According to PBEsol, a (001) film of Ta4Au (film thickness ~11 Å, {110}-oriented with respect to the parent cubic axes, Nb in place of the outermost Ta) has a vacuum work function of 4.61 eV.
According to HSEsol, a Pd5S2(001) slab (C2/c, monoclinic) (13.4 Å thin film) has a vacuum work function of 5.27 eV.
According to r2SCAN, a rutile TiO2(110) slab (6.5 Å thin film) has an ionization potential of 7.85 eV. Measurements on the (110) surface of TiO2 (P42/mnm) find an ionisation energy of 8.2 eV ((110) face).
According to r²SCAN+D3(BJ)-ATM, Mg2CdZn2S5 (I-4m2, tetragonal) has an electron band mass of 0.23 mₑ.